Calculated properties

cubic Fe3Ge (Fm-3m) by r2SCAN → largest local moment 2.71 μ_B, saturation magnetic polarisation J_s 1.76 T, absolute spin polarisation at the Fermi level 47 %, FM stabilisation energy against the most favourable competing order 96 meV per magnetic atom; vs experiment: saturation moment per atom = 1.323 μB (saturation magnetisation); Fe3Ge (Pm-3m): ordered moment = 2.2 μB (for Fe, magnetization and Mossbauer spectroscopy)
interface of Hg0.375Zn0.625S0.625Se0.375 with Zn0.6875Hg0.3125Se on a (110) ZnSe substrate by HSE06 with spin–orbit coupling → electron barrier from Hg0.375Zn0.625S0.625Se0.375 into Zn0.6875Hg0.3125Se 0.0544 eV, hole barrier from Hg0.375Zn0.625S0.625Se0.375 into Zn0.6875Hg0.3125Se -0.367 eV, calculated bandgap of Hg0.375Zn0.625S0.625Se0.375 1.57 eV, calculated bandgap of Zn0.6875Hg0.3125Se 1.26 eV
P63mc KSnAs(10-10) on F-43m AlP(100) by r2SCAN+rVV10 → shortest nearest-neighbour distance across the interface 2.54 Å, interfacial dipole -2.39 eV
tetragonal Nb2V (I4/mmm), (102) facet by r2SCAN → surface formation energy 2.35 J/m^2
Fm-3m Pt(100) on P4/nmm SnO(001) by r2SCAN+rVV10 with HSE06 band edges (remark: this method failed a lab check: a barrier's change between two metals on one substrate) → n-type Schottky barrier 0.188 eV, p-type Schottky barrier 0.0539 eV
MgTa2O6(100) [P4_2/mnm] with a GeSe(100) [Pnma] overlayer by r2SCAN+rVV10 → ideal work of separation 0.276 J/m^2, shortest nearest-neighbour distance across the interface 2.82 Å, interfacial dipole -0.123 eV
ZnS(110) [F-43m] with a Mg2Ge(110) [Fm-3m] overlayer by r2SCAN+rVV10 → ideal work of separation 0.710 J/m^2, shortest nearest-neighbour distance across the interface 2.40 Å, interfacial dipole -0.463 eV
SrF2(110) [Fm-3m]/CuGaTe2(110) [I-42d] interface by r2SCAN+rVV10 with HSE06 band edges → hole barrier from SrF2 into CuGaTe2 -5.42 eV, electron barrier from CuGaTe2 into SrF2 2.45 eV
BaGeO3(001) [P2_12_12_1] with a Mg(10-11) [P6_3/mmc] overlayer by r2SCAN+rVV10 (remark: this method failed a lab check: work of separation) → ideal work of separation 0.736 J/m^2
Sn(100) [I4_1/amd]/MgF2(110) [P4_2/mnm] Schottky contact by r2SCAN+rVV10 with HSE06 band edges (remark: this method failed a lab check: a barrier's change between two metals on one substrate) → n-type Schottky barrier 2.41 eV, p-type Schottky barrier 7.23 eV
AgAlTe2(110) [I-42d] with a NbTe2(10-1) [C2/m] overlayer by r2SCAN+rVV10 (remark: this method failed a lab check: work of separation) → ideal work of separation 0.176 J/m^2
I41/amd Sn(110) on I4/mmm Gd2BiO2(101), fit 3 by r2SCAN+rVV10 → ideal work of separation 0.947 J/m^2, shortest nearest-neighbour distance across the interface 2.18 Å, contact potential difference Φ(Sn) − Φ(Gd2BiO2) 2.18 eV